DFT results

compound & symmetry & case & experiment & functional & remark & result \\
\hline
Ag1 Cu4 Pt1 & No. 6 & -0.5% biaxial strain parallel to (001) & - & PBEsol & - & longest Pt bond length in the first coordination shell 2.854 Å; ε$_{⊥}$ (normal to the (001) plane) 0.384 % \\
ordered InAs$_{0.5}$Sb$_{0.5}$ & No. 115 & -0.75% biaxial strain parallel to (100) & - & PBE & - & E$_{strain}$ 0.931 meV per atom; avg. in-plane stress (+ = tension) -0.618 GPa \\
Al1 In1 O3 & No. 160 & -3% biaxial strain parallel to (11$\bar{2}$0) & - & PBEsol & - & lowest zone-center optical phonon frequency (negative if imaginary) 180.7 cm⁻¹; direction-averaged optical dielectric constant 3.965; isotropically averaged refractive index n(λ → ∞) 1.991 \\
Al3 Ga2 N6 Y1 & No. 156 & -2.4% biaxial strain parallel to (0001) & - & PET-OMat-S (machine-learned potential) & - & E$_{strain}$ 18.78 meV per atom; avg. in-plane stress (+ = tension) -13.04 GPa \\
ordered Cd$_{0.5}$Zn$_{0.5}$Se$_{0.5}$Te$_{0.25}$S$_{0.25}$ & No. 156 & - & - & Stillinger-Weber (force field) & - & volume per atom 26 Å³/atom \\
Mo1 S4 V1 & No. 187 & under an applied pressure of 1 GPa & - & rev-vdW-DF2 & - & a 3.154 Å; length of lattice vector c 11.90 Å; calculated density 4.457 g/cm³; average nearest-neighbor distance 2.375 Å; minimum first-shell distance around Mo 2.404 Å; longest Mo bond length in the first coordination shell 2.404 Å \\
Co1 Mg2 Nb2 O8 & No. 15 & - & - & PBE+U & - & largest local spin magnetic moment μ$_{spin}$ 2.740 μ_B \\
antimony & No. 229 & - & Sb (R-3m): volume = 30.20 Å³/atom (diffraction) & PET-MAD-S 1.6 (machine-learned potential) & - & volume per atom 27 Å³/atom \\
B3 C3 Ce1 & No. 160 & - & - & PET-OMat-S (machine-learned potential) & - & volume per atom 10 Å³/atom \\
Ge1 In2 Na2 S6 & No. 9 & +2.25% uniaxial deformation along [100] & unstrained Ge1 In2 Na2 S6 (Cc): volume = 25.07 Å³/atom (293 K, diffraction) & PET-OMAD-S (machine-learned potential) & - & volume per atom 25 Å³/atom \\
K2SeBr6 & Fm-3m & +0.5% biaxial strain in the (001) plane & unstrained K2SeBr6 (Fm-3m): volume = 30.91 Å³/atom (diffraction) & PET-OMAD-S (machine-learned potential) & - & volume per atom 31 Å³/atom \\
epsilon-iron & - & - & - & PBEsol & doubtful & electronic DOS in a window of about ±0.2 eV centered on the Fermi energy 1.244 states/eV per atom; mean Fermi velocity ⟨v$_{F}$⟩ 3.642 10⁵ m/s \\
Si2 Sn1 & No. 12 & +1% uniaxial deformation along [001] & - & PBEsol & - & a 17.70 Å; b 3.987 Å; length of lattice vector c 8.390 Å; calculated density 4.032 g/cm³; average nearest-neighbor distance 2.443 Å; minimum first-shell distance around Sn 2.572 Å \\
CaF2 & Fm-3m & - & smallest direct gap = 12.1 eV (far-UV reflectance) & HSE06@PBE & - & calculated smallest direct gap 10.15 eV \\
Mn3 Pt1 Zn4 & No. 65 & - & - & WC & - & volume per atom 13 Å³/atom \\
B2 MgAg & Pm-3m & +3% biaxial strain in the (001) plane & unstrained MgAg (Pm-3m): volume = 17.64 Å³/atom (diffraction) & PET-OMAD-S (machine-learned potential) & - & volume per atom 18 Å³/atom \\
Co1 F4 K1 Li1 & No. 173 & - & - & r2SCAN & - & net magnetic moment μ 0.4 μ_B/atom \\
Mg1 S1 Se1 Sn1 & No. 160 & - & - & LDA & - & formation energy from the elements -1.0 eV per atom \\
Bi1 Ge1 Sb1 Se4 & No. 160 & - & - & LDA & - & a 3.834 Å; length of lattice vector c 38.98 Å; calculated density 7.223 g/cm³; average nearest-neighbor distance 2.750 Å; minimum first-shell distance around Se 2.646 Å; longest Se bond length in the first coordination shell 3.001 Å \\
ordered W$_{0.5}$Mo$_{0.5}$SeTe & No. 156 & - & - & r2SCAN & - & calculated band gap E$_{g}$ 0.6 eV \\
GeSi5N8 & I-4 & -0.75% uniaxial strain along [110] & - & HSE06@PBE & - & calculated band gap E$_{g}$ 5.3 eV \\
ordered Sn$_{0.1}$Ge$_{0.6}$Si$_{0.3}$ & No. 8 & - & - & PBEsol & - & a 13.31 Å; b 4.013 Å; length of lattice vector c 9.850 Å; calculated density 4.633 g/cm³; average nearest-neighbor distance 2.424 Å; angle between the a and c axes of the conventional cell 119.5 ° \\
silica & No. 180 & +1% biaxial strain parallel to (11$\bar{2}$0) & - & r2SCAN+D4 & - & E$_{strain}$ 1.657 meV per atom; avg. in-plane stress (+ = tension) 2.189 GPa \\
Pb3Zr2O7 & I4/mmm & at 6 GPa & - & r2SCAN & - & hole eff. mass (directional harmonic avg.) 0.538 m₀ \\
GaSe & - & sheet, +0.5% uniaxial strain along a shortest lattice vector & - & HSE06@PBE & - & ionization potential (IP) 6.2 eV \\
Pt2CoIrSi8 & R3m & - & - & PBEsol & - & volume per atom 15 Å³/atom \\
kesterite-type CZTS & - & - & volume = 20.02 Å³/atom (293 K, diffraction) & PBE & - & volume per atom 20 Å³/atom \\
ordered In$_{0.5}$Al$_{0.5}$N & No. 187 & - & In0.5Al0.5N (alloy, wurtzite, P63mc): optical gap = 2.56 eV (film, sputtered on sapphire, degenerate n-type 10^20-10^21 cm-3, Burstein-Moss shifted) & HSE06@PBE & - & calculated smallest direct gap 2.399 eV \\
Cu3ZnO4 & Cmmm & - & - & PBE & - & electronic DOS in a window of about ±0.2 eV centered on the Fermi energy 0.864 states/eV per atom; largest local spin magnetic moment μ$_{spin}$ 0.000 μ_B \\
B2 La1 Ni3 & No. 191 & - & - & r2SCAN & - & calculated density 7.945 g/cm³; average nearest-neighbor distance 2.273 Å; a 5.162 Å; length of lattice vector c 3.049 Å; Ni-site bond length averaged over the 4 nearest neighbours 2.132 Å \\
Ge1 O4 Ti1 & No. 65 & -1.6% biaxial strain parallel to (001) & - & GW (G₀W₀@PBE) & - & calculated band gap E$_{g}$ 2.7 eV \\
Si2GeSn & R3m & -1.5% biaxial strain in the (10-10) plane & - & PET-MAD-S 1.6 (machine-learned potential) & - & E$_{strain}$ 4.225 meV per atom; avg. in-plane stress (+ = tension) -1.992 GPa \\